- Be₅Se₂Te₃ (I4̄m2, tetragonal), 3 GPa: r2SCAN wavenumber of the lowest-lying optical phonon at the Brillouin zone centre (negative if imaginary) 72.50 1/cm, κl,avg (300 K) 44.90 W m-1 K-1, lattice thermal conductivity κ⊥ (normal to c) at 300 K 53.60 W m-1 K-1, isotropic average of the lattice thermal conductivity tensor at 300 K in the absence of isotopic disorder 67.23 W m-1 K-1
- Cu2SnTe3 (Imm2): PBEsol wavenumber of the lowest-lying optical phonon at the Brillouin zone centre (negative if imaginary) 45.41 1/cm
- L10 VPt, (001) in-plane biaxial strain of -2%: MEAM (force field) wavenumber of the lowest-lying optical phonon at the Brillouin zone centre (negative if imaginary) 191.4 1/cm
- HfSnS2 (R-3m): HISS wavenumber of the lowest-lying optical phonon at the Brillouin zone centre (negative if imaginary) 34.96 1/cm
- ScBiS2 (C2/c), -1.6% uniaxial strain along [010]: r2SCAN wavenumber of the lowest-lying optical phonon at the Brillouin zone centre (negative if imaginary) 12.44 1/cm
- Hf₂TaSi₆ (C222, orthorhombic): PBEsol wavenumber of the lowest-lying optical phonon at the Brillouin zone centre (negative if imaginary) 91.64 1/cm, electron-phonon coupling parameter 0.270, average distance an electron travels between collisions at 300 K 14.49 nm
- Y₂PdAg (P4/mmm, tetragonal), (110) in-plane biaxial strain of +1%: PBEsol wavenumber of the lowest-lying optical phonon at the Brillouin zone centre (negative if imaginary) 77.90 1/cm
- GaAl₃BP₅ (R3m, rhombohedral), (0001) in-plane biaxial strain of +2%: r2SCAN wavenumber of the lowest-lying optical phonon at the Brillouin zone centre (negative if imaginary) 71.07 1/cm
- GaS (R3̄m, rhombohedral), -1.5% uniaxial deformation along [0001]: rev-vdW-DF2 wavenumber of the lowest-lying optical phonon at the Brillouin zone centre (negative if imaginary) 73.13 1/cm, κl,avg (300 K) 18.66 W m-1 K-1, lattice thermal conductivity κ⊥ (normal to c) at 300 K 26.32 W m-1 K-1, isotropic average of the lattice thermal conductivity tensor at 300 K in the absence of isotopic disorder 19.55 W m-1 K-1; vs measured: unstrained GaS (P63/mmc): thermal conductivity = 10 W/(m K) (single crystal, in the basal plane, 295 K, steady-state heat flow)
- HfZr3In2 (P-3m1): PET-OMat-S (machine-learned potential) wavenumber of the lowest-lying optical phonon at the Brillouin zone centre (negative if imaginary) 49.45 1/cm
- Ba₆MgZnS₈ (R32, rhombohedral): HSE06 wavenumber of the lowest-lying optical phonon at the Brillouin zone centre (negative if imaginary) 58.06 1/cm
- InAl₃SbAs₃ (Pm, monoclinic): PET-MAD-S 1.6 (machine-learned potential) wavenumber of the lowest-lying optical phonon at the Brillouin zone centre (negative if imaginary) 50.67 1/cm
- Cd₂Hg₃S₃Se₂ (Imm2, orthorhombic), (001) biaxial strain, ε∥ = +2.4%, ε⊥ = 0: r2SCAN wavenumber of the lowest-lying optical phonon at the Brillouin zone centre (negative if imaginary) 22.08 1/cm
- elpasolite Cs₂NaInF₆: r2SCAN wavenumber of the lowest-lying optical phonon at the Brillouin zone centre (negative if imaginary) 76.11 1/cm
- Ag5Cu (P4/mmm): PBEsol wavenumber of the lowest-lying optical phonon at the Brillouin zone centre (negative if imaginary) 65.81 1/cm, ab-plane electron-phonon resistivity at 300 K 2.071 μΩ cm, phonon-limited electrical resistivity ρc at 300 K 2.083 μΩ cm, electron-phonon coupling parameter 0.140, average distance an electron travels between collisions at 300 K 42.55 nm
- Be₂Sn₂P₃As (C2, monoclinic), (001) in-plane biaxial strain of +2.4%: r2SCAN wavenumber of the lowest-lying optical phonon at the Brillouin zone centre (negative if imaginary) 100.3 1/cm
- PbTiO₃ (Pm3̄m, cubic), with the lattice vectors of PbWO₃: HSE12 wavenumber of the lowest-lying optical phonon at the Brillouin zone centre (negative if imaginary) -258.3 1/cm
- Sn₂As₂Te₅ (P3̄m1, trigonal), (0001) in-plane biaxial strain of +2%: r²SCAN+rVV10 wavenumber of the lowest-lying optical phonon at the Brillouin zone centre (negative if imaginary) -60.06 1/cm
- Ca₆MgCd₃Al₂ (I4mm, tetragonal): SevenNet-0 (machine-learned potential) wavenumber of the lowest-lying optical phonon at the Brillouin zone centre (negative if imaginary) -77.77 1/cm
- CaLa₂Ga₃ (P4/mmm, tetragonal), +1.2% uniaxial deformation along [001]: PBEsol wavenumber of the lowest-lying optical phonon at the Brillouin zone centre (negative if imaginary) 58.53 1/cm
- HfSnS₂Se₂ (Imm2, orthorhombic): PBEsol wavenumber of the lowest-lying optical phonon at the Brillouin zone centre (negative if imaginary) 29.94 1/cm
- MgLu₂Zn (P4/mmm, tetragonal): vdW-DF2 wavenumber of the lowest-lying optical phonon at the Brillouin zone centre (negative if imaginary) 68.86 1/cm
- Ba₂BiNbO₆ (R3̄, rhombohedral), (0001) in-plane biaxial strain of +1%: r²SCAN+D3(BJ)-ATM wavenumber of the lowest-lying optical phonon at the Brillouin zone centre (negative if imaginary) -26.70 1/cm, mean clamped-ion dielectric constant 5.486, long-wavelength index of refraction (isotropic average) 2.342, ne − no -0.027
- B₅N₂P₂As (I4̄m2, tetragonal), 7.5 GPa: r2SCAN wavenumber of the lowest-lying optical phonon at the Brillouin zone centre (negative if imaginary) 177.7 1/cm